Calculated properties

Crystal & Space group & Case & Functional & Remark & Result & observed \\
\hline
LaZn2SnAs & P4/nmm & - & WC & - & average DOS within approximately ±0.2 eV of the Fermi level 0.349 states/eV per atom & - \\
MoS2 & - & sheet, -0.8% uniaxial strain in its plane, at right angles to a shortest lattice vector & DFT (PBE) & - & CBM depth below vacuum 4.3 eV & - \\
R8 Si & - & - & DFT (PBEsol) & - & atomic volume 18 Å³/atom & Si (Fd-3m): volume = 20.02 Å³/atom (300 K, diffraction) \\
Ba2ZrTiO6 & P4/mmm & ε = +1.5% along [110], all other strain components zero & DFT (PBEsol) & - & nearest-neighbor distance averaged over all atoms 2.181 angstrom; min. Ba–1NN distance 2.837 angstrom; distance from barium to the furthest atom in its first coordination sphere 2.959 angstrom & - \\
YSc4GaN6 & Cmmm & +1.6% (010) biaxial strain & PET-MAD-S 1.6 (machine-learned potential) & - & strain energy per atom 6.561 meV atom⁻¹; mean in-plane normal stress in the tension-positive convention 5.427 GPa & - \\
InScSTe2 & - & sheet, +1% biaxial strain in its plane & DFT-LDA & - & strain energy per atom 1.768 meV atom⁻¹; mean in-plane 2D stress (positive = tensile) 1.077 N/m & - \\
BaPO2I & Cmcm & - & SevenNet-0 (machine-learned potential) & without LO-TO splitting & highest optical phonon frequency at Γ 672 cm⁻¹ & - \\
InAlN2 & P3m1 & - & B3LYP & - & theoretical E_gap 2.1 eV & Al0.5In0.5N (alloy, wurtzite, P63mc): optical gap = 2.56 eV (film, sputtered on sapphire, degenerate n-type 10^20-10^21 cm-3, Burstein-Moss shifted) \\
CdAl2SnO6 & P-3m1 & - & r2SCAN+D3(BJ) & without LO-TO splitting & highest optical phonon frequency at Γ 927 cm⁻¹ & - \\
Sr6CN2Te & P4/mmm & P = 2 GPa & DFT (PBEsol) & - & atomic volume 24 Å³/atom & - \\
LiAgCuTe2 & C2/m & - & DFT (PBEsol) & - & heat of formation 0.0 eV/atom & - \\
Fe2CoMn & R3m & -1% (0001) biaxial strain & DFT (PBE) & doubtful & (0001) out-of-plane strain 0.238 % & - \\